DFT results

Compound & Space group & Case & Method & Remark & Largest on-site spin moment [μ_B] & lab value \\
\hline
trigonal VSn₄S₁₀ & P3̄m1 & using the VSn₄Se₁₀ cell parameters & HSEsol & - & 1.377 & - \\
rhombohedral Mn₂NiMoO₆ & R3 & - & HSE06 hybrid DFT & doubtful & 4.422 & - \\
wolframite-type NiMoO₄ & - & - & HSE06 hybrid DFT & - & 1.731 & NiMoO4 (C2/m): ordered moment = 1.45 μB (for Ni, 1.5 K, neutron powder diffraction) \\
rhombohedral Ca₂MnI₆ & R3̄ & - & SCAN & - & 4.395 & - \\